Computed values

- TaMoCo3Ni3 (Pm), -1.5% biaxial strain in the (001) plane: PET-OMat-S (machine-learned potential) volume 11.6 Å³ per atom
- SSeZn2 (P-4m2), +0.75% (001) biaxial strain: rVV10 volume 22.2 Å³ per atom
- HfPtSe4 (P2/m), -0.5% (100) biaxial strain: r2SCAN+D3(BJ) volume 23.3 Å³ per atom
- HfO4Zr (P-4m2), pressurized to 3 GPa: revTPSS volume 11.0 Å³ per atom
- MoS4Ta (P-6m2), -1.2% (0001) biaxial strain: PBE+D3(BJ) volume 17.7 Å³ per atom
- Cr4N8Nb3Zr (R3m), pressurized to 10 GPa: CHGNet 0.3.0 (machine-learned potential) volume 9.6 Å³ per atom
- HfIr2Si4Ti (Pm), pressurized to 3 GPa: r2SCAN meta-GGA volume 14.5 Å³ per atom
- S2Ti (I-42d), pressurized to 1 GPa: PET-OMat-S+D3(BJ) (machine-learned potential) volume 22.5 Å³ per atom [lab value: S2Ti (C2/m) at ambient pressure: volume = 39.12 Å³/atom (diffraction)]
- alpha-OSn (P4/nmm), -2% (001) biaxial strain: vdW-DF (remark: doubtful: it relaxed to a cell whose proportions differ from the given one's by over 8%) volume 20.9 Å³ per atom [lab value: unstrained OSn (P4/nmm): volume = 18.13 Å³/atom (296 K, diffraction)]
- Ag3Cu3Sn2 (P4mm), -3% (001) biaxial strain: DFT (PBE) volume 17.2 Å³ per atom
- CaCuP (P6_3/mmc): DFT (PBEsol) volume 17.9 Å³ per atom
- Ge2Si3Sn (Imm2): PET-OMat-S (machine-learned potential) volume 23.8 Å³ per atom